Calculated properties

Crystal  Space group  System  lab value  Functional  Remark  Result
Ge₃SSeTe  P3m1  -  -  GGA-PBEsol  -  formation energy -0.2 eV per atom
InAlSb₂  P4̄m2  under uniaxial strain of -0.5% in the [100] direction  -  PET-MAD-S 1.6 (machine-learned potential)  without LO-TO splitting  highest zone-center phonon 309 cm⁻¹
GaAl₃N₄  Pmm2  -  Al0.75Ga0.25N (alloy, wurtzite, P63mc): band gap = 5.25 eV (film, 300 K, deep-UV photoluminescence)  HSE  -  theoretical band gap 3.9 eV
Sc₅GaN₆  P3̄m1  -  -  MACE-MPA-0 (machine-learned potential)  -  volume 11 Å³ per atom
TiSi₂ (titanium disilicide)  Fm3̄m  -  -  MACE-MPA-0 (machine-learned potential)  doubtful: the cell is unstable against strain in DFT  elastic constant C11 -16.86 GPa; elastic constant C12 104.6 GPa; elastic constant C44 -113.9 GPa
CoPdPt  P3m1  -  -  MACE-MPA-0 (machine-learned potential)  -  volume 14 Å³ per atom
InGa₂Al₂N₅  Cm  under uniaxial strain of +2.4% in the [001] direction  -  DFT-LDA  -  theoretical band gap 1.5 eV
LaPtIn  P6̄2m  -  -  r²SCAN+SOC  -  volume 24 Å³ per atom
anatase-type zirconia  -  -  -  GGA-PBEsol  -  electron effective mass 0.61 electron masses
Ca₂FeMoBi₄  P4̄m2  under 1.5 GPa pressure  -  GGA-PBE  -  magnetic moment 0.3 μB per atom
Ba2ZrTiO6  Fm-3m  -  -  rigid-ion Morse (force field)  -  shear modulus (Hill average) 89.40 GPa; Young's modulus (Hill average) 228.1 GPa; elastic constant C11 263.5 GPa; elastic constant C12 122.8 GPa; elastic constant C44 105.0 GPa; Poisson's ratio (Hill average) 0.276
SrAl₂HfO₆  I4̄2m  -  -  r²SCAN  -  electron effective mass 1.13 electron masses